Q: What does r²SCAN give for AgAl (space group #123)?
A: The atomic volume is 17 A^3/atom.
In the lab, AgAl (R-3m) shows a volume of 17.18 Å³/atom (diffraction).

Q: What does HSE06 give for Zr4In2N(101) surface (space group #141) (8.7 Å slab)?
A: The DOS within ~0.2 eV of E_F is 0.624 states/eV per atom.